Computed values

Within PBE+D3(BJ), hexagonal Cl3Zr (P63/mcm) (-1% biaxial strain in the (11-20) plane) is found to have a lattice parameter along the a axis of 6.292 angstrom, a cell parameter along the c axis of 5.947 angstrom, a ρ_calc of 3.195 g cm⁻³, an average nearest-neighbor distance of 2.540 angstrom, a shortest center-to-vertex distance in the Cl coordination polyhedron of 2.540 angstrom and a first-shell Cl bond distance (max.) of 2.542 angstrom. In the lab, unstrained Cl3Zr (phase not stated) shows a density of 3 g/cm³ (291 K). In the lab, unstrained Cl3Zr (β-TiCl3 type, P63/mcm) shows a = 6.36 Å (X-ray diffraction).
Within LDA (VWN), cubic InNbO6Sr2 (Fm-3m) is found to have a calculated bandgap of 3.57 eV.
Within MACE-MPA-0 (machine-learned potential), trigonal Al3NPSb (P3m1) is found to have a mean atomic volume of 19.2 Å3/atom.
Pb2TiZrO6 (Amm2) was studied in optB86b-vdW (remark: doubtful: it includes the strain energy of another functional's geometry), where its formation energy from the elements equals -2.64 eV/atom.
Within WC, hexagonal AlCoN2Ti4 (P-6m2) (-1.5% uniaxial strain along [0001]) is found to have a mean atomic volume of 12.1 Å3/atom.
Within PBE+D3, demicheleite-(Br) (BiBrS) (-4.5% biaxial strain in the (100) plane) is found to have a mean atomic volume of 26.6 Å3/atom. Experimentally, unstrained BiBrS (Pnma) has a volume of 26.00 Å³/atom (diffraction).
Within SevenNet-l3i5 (machine-learned potential), ZrTi2N3 (Immm) is found to have a mean atomic volume of 10.5 Å3/atom.
Within r²SCAN, monoclinic IrSi4Ti3 (Pm) (-0.8% biaxial strain in the (001) plane) is found to have a mean atomic volume of 14.3 Å3/atom.
tetragonal O6PbSrZr2 (I-42m) (-3% biaxial strain in the (001) plane) was studied in GGA-PBEsol (remark: doubtful), where its orientationally averaged effective hole mass (harmonic average) equals 1.087 m0.
Within PW91, cubic NiTiZn2 (Fm-3m) is found to have a D(E) averaged from about 0.2 eV below to about 0.2 eV above EF of 0.539 states/eV per atom and an average electron speed at the Fermi level of 2.804 10⁵ m/s.
2H-SZn (-3% uniaxial strain along [1-100]) was studied in GLLB-SC, where its orientationally averaged effective hole mass (harmonic average) equals 0.530 m0. Measurements on unstrained SZn (P63mc) find a hole mass of 1.4 m_e (along c, top).
Within optB88-vdW, monoclinic NbO5Ta (P21/m) (+2.25% shear strain between [001] and [010]) is found to have an electron effective mass m* of 0.60 m0.
Ti3Al (P63/mmc) (-2.25% biaxial strain in the (0001) plane, other dimensions held) was studied in EAM (force field), where its wavenumber of the lowest-lying optical phonon at the Brillouin zone centre (negative if imaginary) equals 134.5 1/cm.
trigonal Al2LuO6Y (P-3m1) was studied in revTPSS, where its electron effective mass m* equals 0.37 m0.
B2 IrAl (Pm-3m) (-2% uniaxial strain along [111]) was studied in MACE-MPA-0 (machine-learned potential), where its mean atomic volume equals 13.5 Å3/atom.
Within HSE06@PBE, orthorhombic Ga6NP5 (C222) (-1.2% biaxial strain in the (001) plane) is found to have a calculated bandgap of 1.53 eV.
Within r²SCAN, tetragonal CCd2Na4S2 (P4/mmm) (remark: doubtful: the cell is unstable against strain in DFT) is found to have an elastic stiffness c11 of 70.05 GPa, an elastic stiffness c12 of 43.92 GPa, an elastic stiffness c13 of 10.54 GPa, an elastic stiffness c33 of 41.36 GPa and an elastic stiffness c44 of 12.64 GPa.
monoclinic Ni5Pd3 (Pm) (-1.2% biaxial strain in the (001) plane) was studied in GGA-PBEsol, where its magnetization M equals 0.54 μB/atom.
Within SevenNet-0 (machine-learned potential), rhombohedral Mg2O6TiZr (R3) is found to have a bulk modulus B0 of 148 GPa.
PbSO4 (Pmn21) was studied in GGA-PBEsol, where its electron effective mass m* equals 0.76 m0.
hexagonal ordered GaSe0.5S0.5 (P63mc) (-1.5% biaxial strain in the (0001) plane) was studied in BLYP+D3(BJ), where its mean atomic volume equals 22.5 Å3/atom.
tetragonal Ag6AlZn (P4/mmm) was studied in GGA-PBE, where its mean atomic volume equals 17.1 Å3/atom.
monoclinic CoFe2Mn (P2/m) (+1% biaxial strain in the (001) plane) was studied in MEAM (force field), where its strain energy equals 2.183 meV/atom and its average in-plane normal stress (+ tensile, − compressive) equals 2.972 GPa.
HfZrS4 (P-3m1) (+4.5% biaxial strain in the (0001) plane) was studied in PBE+D3(BJ), where its wavenumber of the lowest-lying optical phonon at the Brillouin zone centre (negative if imaginary) equals 27.05 1/cm.
Mg2Be2TeSe3 (R3m) was studied in GGA-PBEsol, where its mean atomic volume equals 22.7 Å3/atom.
tetragonal N5Sc4Y (I4/mmm) (-0.5% uniaxial strain along [001]) was studied in GGA-PBE, where its calculated bandgap equals 0.00 eV.
Within LDA, tetragonal Al2La3O9Ru (P4/mmm) is found to have a D(E) averaged from about 0.4 eV below to about 0.4 eV above EF of 0.186 states/eV per atom.
Within HSE06@PBE, W2STe3 (P3m1) is found to have a calculated bandgap of 0.92 eV.
Within vdW-DF-cx, hexagonal Al5Co2 (P63/mmc) (+3% biaxial strain in the (0001) plane) is found to have a D(E) averaged from about 0.4 eV below to about 0.4 eV above EF of 0.329 states/eV per atom.
Within GGA-PBEsol, La2PbSnO6 (R-3) (+2% biaxial strain in the (0001) plane) is found to have an out-of-plane strain ε⊥ for the (0001) orientation of -1.283 %.
Within SevenNet-0 (machine-learned potential), YCo4Ni (P-6m2) is found to have an elastic stiffness c44 of 55.25 GPa.
trigonal AgBr2Cu (P3m1) was studied in GFN1-xTB (tight binding), where its bulk modulus B0 equals 42 GPa.